When LaCuO3 (P4/mmm) at ambient pressure is measured, the volume is 11.59 Å³/atom (diffraction). LaCuO3 (space group Pm-3m) (at 16 GPa) was studied in HSE06 hybrid DFT, where its volume equals 10.5 Å³/atom.